Task: estimate the r²SCAN with spin–orbit coupling result for ZrCo4In (F-43m).
Answer: total spin magnetisation (μ₀M_spin) 0.91 T

Q: What does r2SCAN give for YPdAs (P63mc)?
A: The mean atomic volume is 19.9 Å³/atom.

Task: estimate the r2SCAN result for LiSr2Pd4As3 (P-4m2).
Answer: shortest Pd–As bond length 2.47 Å, shortest Li–Pd bond length 2.53 Å and shortest Sr–As bond length 3.30 Å

Q: What does r2SCAN give for TlC3ON3 (C2/c)?
A: The mean atomic volume is 16.0 Å³/atom.
As measured, TlC3ON3 (C2/c) has a volume of 16.21 Å³/atom (293 K, diffraction).